Ba2 Nb1 O6 Sc1 (Pmm2), under biaxial strain of +2.4% in the (010) plane; DFT-PBEsol; ε⊥ (normal to the (010) plane): -1.516 %
Ga3As2Sb (I-4m2); DFT-PBEsol; heat of formation: -0.22 eV atom⁻¹
In1 N2 Y1 (P-3m1), at p = 8 GPa; DFT-PBE; calculated Eg (direct): 0.984 eV
HFeSe2 (Pnnm), +2.4% biaxial strain in the (001) plane, other dimensions held; DFT-PBEsol; net magnetization: 0.23 μ_B/atom
SnSi3C2Ge2 (P3m1); DFT-PBE; heat of formation: 0.19 eV atom⁻¹
Ba1 Nb2 O6 Sn1 (P4/mmm), -3% biaxial strain parallel to (001), zero out-of-plane strain; DFT-PBEsol (remark: doubtful); E(ε) − E(0): 39.75 meV/atom
Pb2SnGeF8 (P4mm); MS2; electron effective mass m*: 1.12 m_0
W2MoO9 (Cmmm), +1.5% uniaxial strain along [010], other dimensions held; DFT-PBE; E(ε) − E(0): 3.476 meV/atom; tension-positive uniaxial stress: 5.168 GPa
C2 Ta1 Ti1 (R3m), under biaxial strain of -1% in the (0001) plane; PET-MAD-S 1.6 (machine-learned potential); E(ε) − E(0): 2.819 meV/atom; avg. in-plane stress (+ = tension): -3.437 GPa
β-carborundum, under biaxial strain of -2% in the (001) plane; SCAN (remark: without LO-TO splitting); highest optical phonon frequency at Γ: 820 1/cm; vs observed: unstrained SiC (3C (zinc blende), F-43m): highest zone-centre phonon = 797.5 cm⁻¹ (292 K, FTIR reflectance)
Pd2Ni2GeSi3 (Pm), -0.75% uniaxial strain along [001]; DFT-PBE; density of states N(E) averaged over approximately EF ± 0.2 eV: 0.329 states/eV per atom; E(ε) − E(0): 0.235 meV/atom; tension-positive uniaxial stress: -0.832 GPa
H2 Mo1 O6 Zr1 (R-3); DFT-PBE; crystal density: 5.122 g/cm3; nearest-neighbor distance averaged over all atoms: 1.572 angstrom; lattice parameter along the a axis: 4.693 angstrom; c-axis lattice parameter: 14.54 angstrom; average of the 6 shortest interatomic distances from the Zr site: 2.119 angstrom
Al1 In1 N1 Sb1 (R3m), under biaxial strain of -1% in the (0001) plane; MACE-MPA-0 (machine-learned potential); E(ε) − E(0): 0.965 meV/atom; avg. in-plane stress (+ = tension): -0.720 GPa
tungsten(IV) oxide (P21/c); vdW-DF-C09; average volume per atom: 9.9 Å³/atom; vs observed: volume = 11.09 Å³/atom (diffraction)
gold; DFT (LDA) (remark: doubtful); average volume per atom: 16.9 Å³/atom; vs observed: volume = 16.88 Å³/atom (293 K, diffraction)
As1 Nb1 P1 Ta1 (Imm2), under biaxial strain of +0.8% in the (001) plane; DFT-PBEsol; calculated energy gap: 0.00 eV
stannous telluride (R-3m), lattice parameters set to GeTe values; DFT-PBEsol; Hill-averaged shear modulus GH: 31.86 GPa; VRH Young's modulus: 85.68 GPa; νH: 0.345; longitudinal wave velocity of the polycrystalline aggregate: 4.153 km s⁻¹; polycrystalline transverse sound velocity: 2.022 km s⁻¹; Debye temperature (elastic): 227.6 K; vs observed: unstrained SnTe (Fm-3m): shear modulus = 20.8 GPa (isotropic average of measured elastic constants), Young's modulus = 51.2 GPa (ultrasonic pulse echo), Poisson's ratio = 0.3 (ultrasonic pulse echo), longitudinal speed of sound = 3.23 km/s (298 K), transverse speed of sound = 1838 m/s; unstrained SnTe (rock salt, Fm-3m): Debye temperature = 150 K (300 K)
Ge1 Si14 Sn1 (P-42m), under biaxial strain of +1.6% in the (001) plane; HSE06@PBE; calculated energy gap: 0.76 eV
Se3 Te1 W2 (P3m1), -3% strain applied along the [11-20] axis; DFT (LDA); calculated Eg (direct): 1.294 eV
Cu2 Ni1 (Fm-3m), lattice parameters set to NiPt2 values; DFT (LDA); net magnetization: 0.00 μ_B/atom
Ba1 Ca1 O6 Sn2 (P4/mmm); rigid-ion Morse (force field); Hill-averaged shear modulus GH: 89.58 GPa; VRH Young's modulus: 225.5 GPa; C11: 283.1 GPa; C12: 96.58 GPa; C13: 89.29 GPa; C33: 286.4 GPa
Al1 Fe1 O6 Y2 (P4/mmm), at p = 12 GPa; PBE+U; net magnetization: 0.48 μ_B/atom
Pb4 Se5 Sn1 (I4/mmm), under biaxial strain of -0.8% in the (001) plane; GFN1-xTB (tight binding); E(ε) − E(0): 2.990 meV/atom; avg. in-plane stress (+ = tension): -2.423 GPa
PbZnS2 (R3m); rev-vdW-DF2; heat of formation: -0.59 eV atom⁻¹